| formula | space group | system | theory | remark | result | experiment |
|---|---|---|---|---|---|---|
| intermetallic Fe2Ni | I4/mmm | (105) slab | r2SCAN | - | E_vac − EF 4.33 eV | - |
| GdScWO6 (gadolinium scandium tungsten oxide) | Pna21 | - | HSE06 | the magnetic order is undecided | maximum local magnetic moment 6.89 μ_B; magnetic polarization J 0.00 T; ferromagnetic stabilization energy relative to the lowest competing magnetic order 0.0 meV per magnetic atom | - |
| RuIr2ZnGa2SnGe | Pnn2 | - | r2SCAN | - | magnetic moment 0.00 μB/atom | - |
| CsZnInAs2 (cesium zinc indium arsenide) | C2/m | - | a photodiode's simulation (drift-diffusion, with HSE06's gap and carriers and r2SCAN's spectrum) | - | photodetector bandwidth 3.33 GHz; bandwidth × quantum efficiency 3.11 GHz; saturation current density J_sat 757.5 A/cm²; quantum efficiency at a wavelength of 850 nm 93 % | - |
| intermetallic WTc | P42/mmc | (211) slab | r2SCAN | - | surface energy γ 3.16 J/m2 | - |
| LiCdTiNbO6 | Pc | - | HSE06 | - | theoretical Eg (direct) 4.37 eV; bandgap calculated with spin–orbit coupling (SOC) 4.36 eV; density 5.36 g/cc; energy above the convex hull of competing phases 49 meV atom⁻¹ | - |
| ZnBe3Se4 (zinc beryllium selenide) | P-43m | - | r2SCAN with the gap of HSE06, with independent particles | - | 248 nm k value of the film 0.28; n_film(248 nm) 3.42 | - |
| TiNbVO6 (titanium niobium vanadium oxide) | C2/m | - | r2SCAN | - | magnetic moment 0.00 μB/atom | - |
| AcVO4 (actinium vanadium oxide) | P21/c | - | r2SCAN | - | magnetic moment 0.00 μB/atom | - |
| RbSn2P2 (rubidium tin phosphide) | R-3m | - | r2SCAN | - | spin polarization of the current (negative for minority spin) 0.00 %; minimum plasma frequency over all directions 1.15 eV; max. eigenvalue of the ωp tensor 2.50 eV; resistivity–MFP product 46.8 10⁻¹⁶ Ω m²; resistivity × electron MFP, best axis 35.9 10⁻¹⁶ Ω m²; highest ρλ among the transport axes 117.6 10⁻¹⁶ Ω m² | - |
| CuP2 (copper phosphide) | P21/c | temperature: 300 | HSE06 | - | κL along c at room temperature (HSE06, phonon BTE) 3.79 W m⁻¹ K⁻¹ | thermal conductivity 3.57 W/(m K) (single crystal, along a, 300 K, less the electrons' part, steady-state comparative method) |
| LaAuTe2 (lanthanum gold telluride) | Pbcm | temperature: 300 | Boltzmann equation in PET-MAD, on a structure that the potential relaxed and DFT didn't | - | coherence (tunnelling) conductivity normalised to total κL at room temperature (BTE, MLIP force constants) 18.25 %; MLIP-BTE ratio of four-phonon to total scattering for heat-conducting modes at room temperature 16.8 %; phonon mean free path at 50% cumulative lattice thermal conductivity at room temperature (BTE, machine-learning potential) 7.1 nm; lattice thermal conductivity κa at room temperature (Boltzmann transport, ML potential) 0.40 W m⁻¹ K⁻¹; lattice thermal conductivity along the b axis at room temperature from the Boltzmann transport equation with a machine-learning potential 0.86 W m⁻¹ K⁻¹; lattice thermal conductivity along [001] at room temperature obtained by solving the BTE with MLIP force constants 1.03 W m⁻¹ K⁻¹ | - |